Calculated properties

compound  space group  functional  average volume per atom [Å3/atom]  measured
ScCo4Be8  I4/mmm  r2SCAN  9.6  -
FeSc2RuTe6  Pc  r2SCAN+rVV10  25.8  -
Rb3Ba5Ni4Ir4O24  P-6m2  r2SCAN  13.6  -
W9C  I4/mmm  r2SCAN  15.0  -
ZrV2O6  Pbcn  r2SCAN+U  10.3  -
CaNiSnN2  Pm  r2SCAN  12.7  -
zinc iodide (ZnI2)  P-4m2  r2SCAN  38.3  -
rubidium niobate (RbNbO3)  P-31c  r2SCAN  16.3  RbNbO3 (P-1): volume 17.24 Å³/atom (diffraction)
MnCrOF2  P-1  r2SCAN+U  12.7  -
Bi2Sb  P-3m1  r2SCAN+rVV10  34.0  -
MgNi5As4  P-1  r2SCAN+rVV10  14.0  -
GdCo  P6_3/mmc  r2SCAN  21.4  -
YBiO  P-1  r2SCAN+rVV10  22.8  -
Cu2CSe3  P1  r2SCAN+rVV10  19.0  -
Nb3Cr2In  P-1  r2SCAN  17.0  -
RbCO2N4  C2/c  r2SCAN+rVV10  13.6  volume 13.92 Å³/atom (153 K, diffraction)
Mo3C2H  P63/mmc  r2SCAN  9.8  -
Ba2Sr3O5  C2/m  r2SCAN  18.8  -
YPd3Se4  Pm-3n  r2SCAN+rVV10  21.1  -
AgInO(AsO4)  P2_1/m  r2SCAN+rVV10  12.5  -
ZnAlPO  C2/c  r2SCAN+rVV10  16.4  -
Mo2CoNiPt3  C2/m  r2SCAN  13.9  -
TiMn3RuP4  P21/m  r2SCAN+rVV10  12.4  -
NaAuHfO3  C2/m  r2SCAN  13.9  -